DFT results

When PtIr2Cu3 [P-6m2, #187] is calculated with MACE-MPA-0 (machine-learned potential) (remark: without LO-TO splitting), the highest optical phonon frequency at Γ is 213 cm^-1.
When HgTe [F-43m, #216] ([111] axis strained uniaxially by -1%) is calculated with Stillinger-Weber (force field), the strain energy per atom is 0.487 meV per atom and the applied uniaxial stress (σ > 0 for tension) is -0.460 GPa.
We ran PET-MAD-S 1.6 (machine-learned potential) on La2Rh2Ag [P2/m, #10] (+2.4% biaxial (001) strain at constant perpendicular cell length) and found that its lowest Γ-point phonon frequency excluding acoustic modes (imaginary reported as negative) is 48.67 cm^-1.
We ran r²SCAN on CsAgI2 [P4/nmm, #129] (using the CsAgBr2 cell parameters) and found that its average nearest-neighbor distance is 2.957 angstrom and its mean distance between the I site and its first-shell neighbors is 2.862 angstrom.
We ran r²SCAN on Nb2Al [I4/mcm, #140] and found that its length of lattice vector a is 6.336 angstrom, its lattice parameter c is 5.194 angstrom, its density ρ is 6.779 g/cc and its average nearest-neighbor distance is 2.682 angstrom. In the lab, Nb2Al (P42/mnm) shows a density of 6.87 g/cm³.
When BaLaAu2Sn2 [P-3m1, #164] is calculated with LDA, the computed bandgap is 0.00 eV.
When CuAuIn2S4 [I-4, #82] is calculated with HSE06, the computed bandgap is 0.82 eV.
We ran PET-OMAD-S (machine-learned potential) on Al4P2AsSb [R3m, #160] and found that its C44 is 31.36 GPa, its Poisson's ratio (Hill) is 0.291, its Vickers hardness (empirical model) is 5.029 GPa, its v_L (polycrystal) is 5.839 km/s, its isotropic aggregate V_S is 3.172 km/s and its Debye temperature from elastic constants is 370.6 K.
We ran PET-OMat-S (machine-learned potential) on Fe2As2O7 [C2/m] (remark: doubtful: it relaxed to a cell whose proportions differ from the given one's by over 8%; without LO-TO splitting) and found that its highest optical phonon frequency at Γ is 931 cm^-1.
We ran HSE06 on GaAlNP [P3m1, #156] ([11-20] axis strained uniaxially by -1.5%) and found that its computed bandgap is 0.00 eV.
We ran AM05 on HgZn3S2Se2 [Pm, #6] and found that its average electron effective mass is 0.09 m_0.
We ran EAM (force field) on MoNi3 [Pmmm] (on the lattice of MoPt3) (remark: without LO-TO splitting) and found that its highest optical phonon frequency at Γ is 155 cm^-1.
We ran r²SCAN on TaTiMo10 [P-1] and found that its ΔH_f is -0.11 eV atom⁻¹.
When CdSnSiO5 [C2/c] (-1.6% uniaxial strain along [001]) is calculated with r²SCAN, the lowest Γ-point phonon frequency excluding acoustic modes (imaginary reported as negative) is 21.32 cm^-1, the ⟨ε_∞⟩ is 3.492 and the static refractive index n(0) averaged over directions is 1.869.
When FeSi-type RuSi [P213, #198] (-1% isotropic strain within the (111) plane) is calculated with PET-MAD-S 1.6 (machine-learned potential) (remark: without LO-TO splitting), the highest optical phonon frequency at Γ is 413 cm^-1.
When B1 TiC ([001] axis strained uniaxially by +0.75%) is calculated with HSE03, the volume is 10.0 Å3/atom. In the lab, unstrained TiC (Fm-3m) shows a volume of 10.13 Å³/atom (diffraction).